Computed values

Calculations on cubic Cu3GeH (Pm-3m) with G0W0@r2SCAN yield a lifetime of electrons at 2 eV by G0W0 of 13.8 fs, an inelastic mean free path of electrons at 2 eV by G0W0 of 13.0 nm, an inelastic mean free path of electrons at 5 eV by G0W0 of 3.5 nm, a lifetime of holes at 2 eV by G0W0 of 14.7 fs and an inelastic mean free path of holes at 2 eV by G0W0 of 6.2 nm. Calculations on rhombohedral Ge2MnTe4 (R-3m) with r2SCAN meta-GGA yield a bulk modulus of 27 GPa. Calculations on layered Li2MnO3 (C2/m) with r2SCAN+rVV10 yield a formation energy of -2.30 eV/atom. When it is measured, the formation enthalpy is -1230 kJ/mol, or -2.13 eV/atom (powder, quoted experimental value). Calculations on the (0001) surface of hexagonal FeNb3S6 (P6322) with r2SCAN meta-GGA yield a work function of 4.36 eV. With DD-RSH-CAM with spin-orbit coupling, we obtain for tetragonal CuGa5Se8 (P-42m) a calculated band gap of 1.86 eV. Calculations on tetragonal BeLiP (P4/nmm) with r2SCAN meta-GGA yield a volume of 13.0 Å³/atom. In experiments on it, the volume is 13.15 Å³/atom (diffraction). With HSE06 hybrid DFT, we obtain for rhombohedral AsGaSZn (R3m) (remark: with a line 81% as strong at 310 cm⁻¹) a frequency of the strongest infrared line in HSE06 of 241 cm⁻¹. Calculations on orthorhombic Pd3Ru3Ta2 (Pmmm) with Eliashberg theory (on r2SCAN's linear response, with PBEsol's spin-orbit correction) yield a Sommerfeld coefficient γ in r2SCAN, with any correction for spin-orbit coupling of 14.39 mJ/(mol K²), a superconducting temperature by anisotropic Eliashberg theory in r2SCAN, with any correction for spin-orbit coupling of 0.0 K, an electron-phonon coupling λ in r2SCAN, with any correction for spin-orbit coupling of 0.32, a superconducting temperature by isotropic Eliashberg theory in r2SCAN, with any correction for spin-orbit coupling of 0.0 K, a product of λ and the phonons' mean square energy of 126 meV² and a logarithmic mean energy of the phonons that couple in r2SCAN, with any correction for spin-orbit coupling of 18.2 meV. Calculations on CdSnGeAsP (P1) with r2SCAN meta-GGA yield a shear modulus of 32 GPa and a Young's modulus of 80 GPa. Calculations on the (11-1) surface of SrMgCoN2 (C2/m) with r2SCAN meta-GGA yield a surface energy of 0.77 J/m2. Calculations on tetragonal AgScSn2 (P4/mmm) with r2SCAN, from the optical spectrum yield a plasma energy of the free electrons of 5.63 eV. With r2SCAN+DMFT at 600 K with a fixed double counting, paramagnetic, from the conductivity under 0.5 eV, we obtain for hexagonal BFe6Ga2 (P-62m) a plasma energy of the conductivity under 0.5 eV by DMFT of 4.09 eV. Calculations on tetragonal As3Cd4Cs (P4/mmm) with r2SCAN meta-GGA yield a bulk modulus of 30 GPa. With HSE06 hybrid DFT, we obtain for γ-magnesium orthogermanate a calculated least direct gap of 5.22 eV and a calculated band gap with spin-orbit coupling of 5.21 eV. In experiments on Mg2GeO4 (spinel, Fd-3m), the optical gap is 5.1 eV (film, spectroscopic ellipsometry). Calculations on tetragonal Mg4Ni (I4/m) (compare: mixture) with DFT-LDA yield a volume in LDA of 17.76 Å³ per atom and a formation energy in LDA of -0.071 eV per atom. Calculations on orthorhombic Ag2BiO3 (Pnn2) with r2SCAN meta-GGA yield a density of 8.60 g/cm³, an energy above competing phases of -3 meV/atom and a cohesive energy of 3.40 eV/atom. With Boltzmann equation in r2SCAN, we obtain for orthorhombic CaSiO3 (calcium metasilicate) (Imma) a share of the lattice thermal conductivity that is tunnelling between modes in r2SCAN at 300 K of 9.50 %, a ratio of the best direction's lattice thermal conductivity to the worst's at 300 K by the Boltzmann equation in r2SCAN of 1.16, a lattice thermal conductivity in its worst direction at 300 K by the Boltzmann equation in r2SCAN of 10.42 W/(m K), a mean width of the phonons, as a share of their frequency, in r2SCAN at 300 K of 2.5 % and a mean lattice thermal conductivity at 300 K by the Boltzmann equation in r2SCAN of 11.29 W/(m K). In experiments on CaSiO3 (wollastonite, P-1), the thermal conductivity is 2.5 W/(m K). With r2SCAN meta-GGA, we obtain for orthorhombic Ga2O4V (Imma) a density of 5.80 g/cm³, an energy above competing phases of 73 meV/atom and a cohesive energy of 5.24 eV/atom. Calculations on orthorhombic CaGaP (Pna21) with r2SCAN meta-GGA yield a formation energy of -0.94 eV/atom. Calculations on orthorhombic AsIn3SSe2 (Pmn21) with TASK yield a calculated excess of the least direct gap over the band gap in TASK of 0.00 eV. With r2SCAN meta-GGA, we obtain for the (11-1) surface of monoclinic BeHo6S5 (C2/m) a surface energy of 1.09 J/m2. Calculations on orthorhombic O3Sr (Aea2) with r2SCAN+rVV10 yield a density of 4.03 g/cm³, an energy above competing phases of 70 meV/atom and a cohesive energy of 4.19 eV/atom. With r2SCAN+rVV10, we obtain for the (110) surface of antifluorite Li2Te (Fm-3m) a surface energy of 0.44 J/m2. Calculations on Cd2TeS (I-42d) with r2SCAN+rVV10 yield a net magnetic moment of 0.00 μB/atom.